HSE06+D3 predicts that monoclinic strontium aluminate has a theoretical band gap of 6.12 eV. Measurements on it find a band gap of 6.5 eV.

DFT (PBE) predicts that C40 niobium disilicide has a lattice constant a of 4.812 Å and a lattice constant c of 6.615 Å. Experimentally, it has a = 4.795, c = 6.589 Å (CrSi2 type).

HISS gives tetragonal silver gallium sulfide (geometry optimized with r2SCAN) a theoretical band gap of 2.79 eV. When AgGaS2 (I-42d) is measured, the band gap is 2.68 eV (chalcopyrite).

r2SCAN+D4 predicts that Cu2NiSn [Fm-3m] has a formation energy of 0.06 eV/atom. Experimentally, Cu2NiSn (alloy, Fm-3m) has a formation enthalpy of -56.39 kJ/mol (298 K, tin solution drop calorimetry).

DFT (r2SCAN) gives cesium silver bismuth chloride double perovskite [Fm-3m] a lattice constant a of 10.827 Å. When it is measured, a = 10.775 Å (powder X-ray diffraction at room temperature).

vdW-DF-cx gives C40 vanadium disilicide a formation energy of -0.53 eV/atom. In experiments on it, the formation enthalpy is -125.6 kJ/mol (hexagonal).

DFT (PBEsol) predicts that double perovskite barium nickel tungstate has a theoretical least direct gap of 1.49 eV. Measurements on it find a band gap of 3.2 eV (powder, UV-visible diffuse reflectance).

optB88-vdW gives Ba2CuTeO6 [C2/m] a formation energy of -2.01 eV/atom.

HSEsol gives CaO (calcium oxide) a bulk modulus of 123 GPa. When it is measured, the bulk modulus is 114 GPa.

r2SCANh gives tetragonal Nb5Ge3 a volume of 16.6 Å³/atom.

DFT (PBEsol) gives orthorhombic neodymium orthoferrite a formation energy of -2.42 eV/atom. As measured, it has a formation enthalpy of -1362 kJ/mol (298.15 K).

DFT (r2SCAN) predicts that cubic perovskite strontium germanate has an electronic permittivity of 4.27.

hybrid DFT (HSE06) gives Ni3Sn4 [C2/m] an elastic constant C33 of 182 GPa, an elastic constant C44 of 76.9 GPa and an elastic constant C66 of 54.1 GPa.

hybrid DFT (HSE06) predicts that SrIn2As2 [P63/mmc] has a bulk modulus of 50 GPa.

B3LYP predicts that rhombohedral bismuth selenide [R-3m] (remark: it relaxed far from the starting structure) has a formation energy of -0.36 eV/atom. In the lab, Bi2Se3 (R-3m) shows a formation enthalpy of -145.5 kJ/mol (298.15 K, selected average of experimental determinations).

OFR2 gives ferroelectric tin thiohypodiphosphate a theoretical band gap of 1.94 eV.